Within r2SCAN, MgPb3S3Se [R3m] is found to have an a-axis lattice constant of 4.104 angstrom, a c of 41.12 angstrom, a volumetric mass density of 6.819 g/cc and a mean distance to the closest neighbouring atom of 2.886 angstrom.
When unstrained Ti3Sn (P63/mmc) is measured, the density is 6 g/cm³. Ti$_3$Sn [Pmmn, no. 59] (-1% uniaxial strain along [001]) was studied in r2SCAN, where its a-axis lattice constant equals 4.770 angstrom, its length of lattice vector b equals 5.724 angstrom, its c equals 5.212 angstrom, its volumetric mass density equals 6.121 g/cc, its mean distance to the closest neighbouring atom equals 2.845 angstrom and its shortest Sn–neighbor distance in the first coordination shell equals 2.863 angstrom.
In experiments on unstrained InN (wurtzite, P63mc), a = 3.545, c = 5.703 Å (298 K) and the density is 6.88 g/cm³ (300 K). wurtzite InN [P6$_3$mc, no. 186] (+2.25% biaxial strain in the (0001) plane) was studied in r2SCAN, where its a-axis lattice constant equals 3.631 angstrom, its c equals 5.624 angstrom, its volumetric mass density equals 6.663 g/cc, its mean distance to the closest neighbouring atom equals 2.183 angstrom, its shortest In–neighbor distance in the first coordination shell equals 2.183 angstrom and its largest In–ligand distance in the first coordination shell equals 2.189 angstrom.
As measured, unstrained MnAlGe (P4/nmm) has a = 3.914 Å. As measured, unstrained MnAlGe (tetragonal, P4/nmm) has a density of 5.65 g/cm³. Cu2Sb-type MnAlGe [P4/nmm, no. 129] (-1.5% biaxial strain in the (001) plane) was studied in PBEsol, where its a-axis lattice constant equals 3.790 angstrom, its c equals 5.881 angstrom, its volumetric mass density equals 6.075 g/cc, its mean distance to the closest neighbouring atom equals 2.502 angstrom, its shortest Al–neighbor distance in the first coordination shell equals 2.519 angstrom and its largest Al–ligand distance in the first coordination shell equals 2.683 angstrom.
Sr4Ga3Ge [Pmm2] was studied in r2SCAN, where its a-axis lattice constant equals 4.363 angstrom, its length of lattice vector b equals 4.730 angstrom, its c equals 11.86 angstrom, its volumetric mass density equals 4.290 g/cc and its mean distance to the closest neighbouring atom equals 2.984 angstrom.
ordered Cd$_{0.8}$Mg$_{0.2}$O [R3m, no. 160] (at 8 GPa) was studied in r2SCAN, where its a-axis lattice constant equals 3.397 angstrom, its c equals 43.63 angstrom, its volumetric mass density equals 6.329 g/cc, its mean distance to the closest neighbouring atom equals 2.080 angstrom and its average distance from the Mg site to its 4 nearest neighbors equals 1.997 angstrom.
Experimentally, C34H22S4 (C2/m) has a = 10.868, b = 20.973, c = 5.946 Å (single crystal, 150 K, single-crystal X-ray diffraction, on the paper's own axes). C$_{34}$H$_{22}$S$_4$ [C2/m, no. 12] (at 1 GPa) was studied in rVV10, where its a-axis lattice constant equals 10.25 angstrom, its length of lattice vector b equals 20.75 angstrom, its c equals 5.811 angstrom, its volumetric mass density equals 1.520 g/cc, its mean distance to the closest neighbouring atom equals 1.197 angstrom and its shortest S–neighbor distance in the first coordination shell equals 1.761 angstrom.
RbScGaF$_7$ [Amm2, no. 38] (-1.2% uniaxial strain along [001]) was studied in HSE06, where its a-axis lattice constant equals 3.992 angstrom, its length of lattice vector b equals 6.392 angstrom, its c equals 10.63 angstrom, its volumetric mass density equals 4.079 g/cc, its mean distance to the closest neighbouring atom equals 2.082 angstrom and its shortest Rb–neighbor distance in the first coordination shell equals 2.808 angstrom.
Within r²SCAN+rVV10, CdSnSeTe [P6$_3$mc, no. 186] is found to have an a-axis lattice constant of 4.258 angstrom, a c of 16.90 angstrom, a volumetric mass density of 5.479 g/cc and a mean distance to the closest neighbouring atom of 2.755 angstrom.
ZnInGeAs$_3$ [Cm, no. 8] (-1.5% biaxial strain in the (001) plane) was studied in r2SCAN, where its a-axis lattice constant equals 13.39 angstrom, its length of lattice vector b equals 4.040 angstrom, its c equals 5.888 angstrom, its volumetric mass density equals 5.501 g/cc, its mean distance to the closest neighbouring atom equals 2.451 angstrom and its shortest In–neighbor distance in the first coordination shell equals 2.608 angstrom.
W$_3$Se$_3$S$_2$Te [Cm, no. 8] was studied in HSE06+D3, where its a-axis lattice constant equals 5.643 angstrom, its length of lattice vector b equals 9.777 angstrom, its c equals 6.888 angstrom, its volumetric mass density equals 8.940 g/cc, its mean distance to the closest neighbouring atom equals 2.468 angstrom and its angle between the a and c axes of the conventional cell equals 106.6 degrees.
Within r2SCAN, TiNi3SiGe [P-6m2] is found to have an a-axis lattice constant of 4.148 angstrom, a c of 5.009 angstrom, a volumetric mass density of 7.223 g/cc and a mean distance to the closest neighbouring atom of 2.412 angstrom.